## Ti<sub>3</sub>InN (No. 221), +2.4% biaxial strain in the (111) plane
PET-OMat-S+D3(BJ) (machine-learned potential) results
average volume per atom: 14.6 Å^3/atom

## Mn2PtPdNi2 (P4/mmm), at 6 GPa
r2SCAN results
average volume per atom: 13.0 Å^3/atom

## BiSF (No. 62)
LDA results
average volume per atom: 17.6 Å^3/atom

## Ca2Sc2O5 (P4/mmm)
rigid-ion Morse (force field) results
average volume per atom: 13.9 Å^3/atom

## AuSnSb (No. 216)
PET-OMAD-S (machine-learned potential) results
average volume per atom: 25.5 Å^3/atom

## HfTi<sub>3</sub>MoS<sub>10</sub> (No. 156)
rev-vdW-DF2 results
average volume per atom: 19.0 Å^3/atom

## wurtzite MgS (P63mc), started as wurtzite
r2SCAN results
average volume per atom: 22.7 Å^3/atom
experiment: MgS (Fm-3m): volume = 17.61 Å³/atom (diffraction)

## bismuth tungstate (No. 41), -2% biaxial strain in the (100) plane
PBEsol results
average volume per atom: 13.4 Å^3/atom
experiment: unstrained Bi2WO6 (Pca21): volume = 13.55 Å³/atom (diffraction)

## MgHgZn<sub>4</sub>Te<sub>6</sub> (No. 156)
r2SCAN results
average volume per atom: 30.5 Å^3/atom

## La12PdAuIn4 (P-62m)
PET-OMat-S (machine-learned potential) results
average volume per atom: 32.3 Å^3/atom

## InCuFe<sub>2</sub>S<sub>4</sub> (No. 121), +0.75% biaxial strain in the (001) plane
PBEsol results
average volume per atom: 18.8 Å^3/atom

## CdI2-type tin diselenide
rev-vdW-DF2 results
average volume per atom: 26.3 Å^3/atom
experiment: volume = 25.74 Å³/atom (diffraction)

## Ni<sub>3</sub>Co (No. 194), +2.4% biaxial strain in the (0001) plane
EAM (force field) results
average volume per atom: 11.4 Å^3/atom

## Au<sub>7</sub>Pb (No. 225)
r2SCAN results
average volume per atom: 18.8 Å^3/atom

## SrCa<sub>2</sub>NP (No. 123)
PBEsol+D3(BJ) results
average volume per atom: 21.2 Å^3/atom

## Ag8In (I4/mmm)
BEEF-vdW results
average volume per atom: 19.1 Å^3/atom